## ThNAt in P4/nmm, no. 129
r2SCAN+D4 results
formation energy: -1.94 eV per atom

## C54 TiGe2(1 3 1)
DFT (r2SCAN) results
surface energy: 1.32 J/m²

## MnP-type RuP
DFT-PBE results
net magnetic moment: 0.00 μB per atom

## Ba2SrPt2 in R-3
DFT (r2SCAN) results
density: 7.63 g/cm³
energy above competing phases: 6 meV/atom
cohesive energy: 4.23 eV/atom
states at Fermi level: 0.44 per eV per atom

## Th2Ga in I4/mcm, no. 140
DFT-PBE results
volume: 27.8 Å³ per atom
experiment: volume 27.75 Å³/atom (diffraction)

## ZnMo6S8 in P1, no. 1
DFT (r2SCAN) results
net magnetic moment: 0.00 μB per atom

## SnSe grown in a hydrogen ambient (10^−2 bar, 300 °C, anion share 1) with Na at a doping level of 10^18.5 cm⁻³ and given a post-growth anneal at 250 °C
VASP (PBEsol with hybrid band edges) results
remark: an upper limit
log10 of the compensating charge per cm³: 12

## Si–Si dimer with H3CO– on the left atom and –NH2 on the right under +1% applied strain
DFT-PBE results
strain and crowding energy: 0.16 eV per dimer
ionisation energy: 3.69 eV

## Th2Rh2In in P4/mbm
DFT-PBE results
volume: 23.1 Å³ per atom

## La2Ru2Al3 in I213, (100) surface
DFT (r2SCAN) results
surface energy: 0.49 J/m²

## SrRu2Ge2 in I4/mmm, no. 139
DFT (r2SCAN) results
density: 7.50 g/cm³
energy above competing phases: -101 meV/atom
cohesive energy: 4.98 eV/atom
states at Fermi level: 0.36 per eV per atom

## Ge-doped AlSb (10^18.5 cm⁻³) grown at 800 °C with an anion share of 0
VASP (PBEsol) results
log10 of the holes per cm³: 18.50
acceptor level: 0.0287 eV
supersaturation: -0.662 eV